Formula	Symmetry	Case	Method	Result	expt.
Mn2Hg2OF6	No. 227	-	PBE+U	a 10.86 Å	-
SnGeSe2	No. 6	+0.75% uniaxial strain along [010]	r²SCAN+rVV10	a 9.037 Å; b 3.999 Å; c 11.31 Å; D_calc 5.675 g cm⁻³; mean nearest-neighbor separation 2.630 Å; smallest first-neighbour distance of selenium 2.539 Å	-
InAlTe2	Cm	-1.5% uniaxial strain along [100]	hybrid DFT (HSE06)	a 6.794 Å; b 12.78 Å; c 6.870 Å; D_calc 5.085 g cm⁻³; mean nearest-neighbor separation 2.762 Å; smallest first-neighbour distance of indium 3.232 Å	-
WReS2Te2	Cm	-	r²SCAN+D3(BJ)	a 27.46 Å; b 3.266 Å; c 5.885 Å; D_calc 8.846 g cm⁻³; mean nearest-neighbor separation 2.493 Å; lattice parameter β (conventional cell) 101.3 deg	-
Pt-Ni compound Pt2Ni	No. 71	no spin	DFT (r2SCAN)	a 2.716 Å; b 3.656 Å; c 8.366 Å; D_calc 17.95 g cm⁻³; mean nearest-neighbor separation 2.642 Å	-
La-Cd-Sn compound La5Cd2Sn	No. 140	-2.4% biaxial strain in the (001) plane	DFT (r2SCAN)	a 8.608 Å; c 13.75 Å; D_calc 6.766 g cm⁻³; mean nearest-neighbor separation 3.263 Å; smallest first-neighbour distance of lanthanum 3.281 Å; maximum first-shell bond length around lanthanum 3.457 Å	-
GaAlSe2	P-6m2	-3% biaxial strain in the (0001) plane	HSE06+D3	a 3.637 Å; c 16.83 Å; D_calc 4.387 g cm⁻³; mean nearest-neighbor separation 2.418 Å; smallest first-neighbour distance of aluminum 2.413 Å; maximum first-shell bond length around aluminum 2.574 Å	-
magnesium chromium tantalum nitride Mg2CrTaN4	No. 10	-0.75% uniaxial strain along [100]	hybrid DFT (HSE06)	a 5.159 Å; b 3.051 Å; c 5.311 Å; D_calc 7.077 g cm⁻³; mean nearest-neighbor separation 2.103 Å; smallest first-neighbour distance of magnesium 2.169 Å	-
C8H12S4	No. 2	at 3 GPa	HSE06+D3	a 6.243 Å; b 6.136 Å; c 6.810 Å; D_calc 1.732 g cm⁻³; mean nearest-neighbor separation 1.246 Å; smallest first-neighbour distance of carbon 1.087 Å	-
titanium vanadium carbide Ti2V2C3	No. 160	-2% biaxial strain in the (0001) plane	DFT (r2SCAN)	a 2.950 Å; c 28.81 Å; D_calc 5.363 g cm⁻³; mean nearest-neighbor separation 2.039 Å; smallest first-neighbour distance of titanium 2.060 Å; maximum first-shell bond length around titanium 2.220 Å	-
Y6As5S	C2/m	+2% biaxial strain in the (001) plane	DFT (r2SCAN)	a 7.218 Å; b 12.50 Å; c 7.001 Å; D_calc 5.262 g cm⁻³; mean nearest-neighbor separation 2.908 Å; smallest first-neighbour distance of yttrium 2.901 Å	-
gamma-PbGe4O9	-	+3.6% uniaxial strain along [100]	DFT (r2SCAN)	a 7.632 Å; b 11.39 Å; c 4.655 Å; D_calc 5.860 g cm⁻³; mean nearest-neighbor separation 1.811 Å; smallest first-neighbour distance of germanium 1.738 Å	PbGe4O9 (C2): a = 7.328, b = 11.447 Å (diffraction structure determination, on the paper's own axes); unstrained PbGe4O9 (otjisumeite): density 5.77 g/cm³ (single crystal, calculated from X-ray cell)